β-Li2SO4 (P21/c): calculated and measured properties

Highest zone-center phonon (calculated without LO-TO splitting): measured: 1194 cm⁻¹ (Raman) | calculated: r2SCAN meta-GGA 1203 cm⁻¹; r2SCAN+rVV10 1206 cm⁻¹; HSE06 hybrid DFT 1229 cm⁻¹
Density: measured: 2.21 g/cm³ (α, monoclinic); 2.22 g/cm³ (298 K); 2.221 g/cm³ (α, monoclinic, 293 K); 2.2 g/cm³ | calculated: r2SCAN meta-GGA 2.24 g/cm³; r2SCAN+rVV10 2.28 g/cm³; DFT (PBE) 2.148 g/cm³; HSE06 hybrid DFT 2.21 g/cm³
Formation energy: measured: -343.33 kcal/mol, or -2.1269 eV/atom (formation enthalpy, β); -1434.4 kJ/mol, or -2.1238 eV/atom (formation enthalpy, 298 K); -1436 kJ/mol, or -2.126 eV/atom (formation enthalpy, monoclinic) | calculated: DFT (PBE) -1.936 eV/atom; SevenNet-0 (machine-learned potential) -1.939 eV/atom; MACE-MPA-0 (machine-learned potential) -2.067 eV/atom; r2SCAN+rVV10 -2.073 eV/atom; DFT (PBEsol) -1.987 eV/atom; HSE06 hybrid DFT -1.991 eV/atom; r2SCAN meta-GGA -2.043 eV/atom; PBE+D3(BJ) -1.856 eV/atom
Volume: measured: 11.70 Å³/atom (diffraction) | calculated: r2SCAN+D3(BJ) 11.36 Å³/atom; HSE06 hybrid DFT 11.82 Å³/atom; DFT (PBEsol) 11.84 Å³/atom; PBE+D3(BJ) 11.69 Å³/atom; MACE-MPA-0 (machine-learned potential) 12.44 Å³/atom; RPBE 13.15 Å³/atom; DFT (PBE) 12.14 Å³/atom; SevenNet-l3i5 (machine-learned potential) 12.33 Å³/atom; r2SCAN+rVV10 11.41 Å³/atom; r2SCAN meta-GGA 11.66 Å³/atom; SevenNet-0 (machine-learned potential) 12.33 Å³/atom